## GdPtCu₃Zn (space group No. 160)
r²SCAN+rVV10 results
net magnetic moment: 0.00 μB per atom

## VO₂ (space group No. 87)
r²SCAN+U results
net magnetic moment: 0.00 μB per atom

## Hf₄C₃Br₂ (space group No. 164)
r²SCAN+rVV10 results
net magnetic moment: 0.00 μB per atom

## Li2IrO4 (space group P2/c)
r2SCAN results
net magnetic moment: 0.40 μB per atom

## Np₂Ni₂Sn (space group No. 127)
r2SCAN results
net magnetic moment: 0.00 μB per atom

## V₃Ga₂ (space group No. 127)
PBE results
net magnetic moment: 0.00 μB per atom

## Fe₃PdB (space group No. 221)
r2SCAN results
net magnetic moment: 1.73 μB per atom
experimental value: Fe3PdB (amorphous): saturation moment per atom = 1.42 μB (4.2 K, total moment divided by Fe atoms, vibrating sample magnetometer)

## CaCu2In (space group R-3m)
r2SCAN results
net magnetic moment: 0.00 μB per atom

## Tm₃Sc₄S₈ (space group No. 166)
PBE results
remark: 4f moments left out
net magnetic moment: 0.00 μB per atom

## Th₃Pt₃Bi₄ (space group No. 107)
r2SCAN results
net magnetic moment: 0.00 μB per atom

## CuAl₄P₃S₂ (space group No. 119)
r²SCAN+rVV10 results
net magnetic moment: 0.00 μB per atom

## delafossite LaCuO₂
r2SCAN results
net magnetic moment: 0.00 μB per atom

## Co₂OCl₂ (space group No. 70)
r²SCAN+U results
net magnetic moment: 0.00 μB per atom

## LiCoPO4 (space group I-42d)
r²SCAN+U results
net magnetic moment: 0.00 μB per atom
experimental value: LiCoPO4 (olivine, orthorhombic, Pnma): saturation moment per atom = 0.5143 μB (along b, pulsed-field magnetization)

## La5CoSi2 (space group Fmmm)
r2SCAN results
net magnetic moment: 0.00 μB per atom

## Mg₂Ru₅Sb₃ (space group No. 166)
r2SCAN results
net magnetic moment: 0.00 μB per atom

## ZnSi(OH)₆ (space group No. 7)
r²SCAN+rVV10 results
net magnetic moment: 0.00 μB per atom

## (PCl₃)(P₄O₁₀) (space group No. 146)
r²SCAN+D4 results
net magnetic moment: 0.00 μB per atom

## SrPt2AuGa2 (space group Cmmm)
r2SCAN results
net magnetic moment: 0.00 μB per atom

## Li₄Pt₃O₈ (space group No. 166)
r2SCAN results
net magnetic moment: 0.00 μB per atom

## NaTl₂Sb (space group No. 123)
r2SCAN results
net magnetic moment: 0.00 μB per atom

## RbInSn (space group P4/nmm)
r2SCAN results
net magnetic moment: 0.00 μB per atom

## K₂FeBr₄ (space group No. 2)
r²SCAN+U+rVV10 results
net magnetic moment: 0.00 μB per atom

## Rh₂IrPt (space group No. 187)
r2SCAN results
net magnetic moment: 0.00 μB per atom

## Ac₂NiO₄ (space group No. 71)
r²SCAN+U+rVV10 results
net magnetic moment: 0.00 μB per atom

## HeSiO₂ (space group No. 155)
PBE0 results
net magnetic moment: 0.00 μB per atom

## BeCN₂ (space group No. 36)
r²SCAN+rVV10 results
net magnetic moment: 0.00 μB per atom

## NaBeAs (space group No. 198)
r2SCAN results
net magnetic moment: 0.00 μB per atom

## Ta₅Re₂Ni₂C₃ (space group No. 139)
r2SCAN results
net magnetic moment: 0.00 μB per atom

## WRu₂Zn (space group No. 225)
r2SCAN results
net magnetic moment: 0.00 μB per atom

## TlSbF6 (space group C2)
r2SCAN results
net magnetic moment: 0.00 μB per atom

## Rb₂CoH₅ (space group No. 123)
r2SCAN results
net magnetic moment: 0.00 μB per atom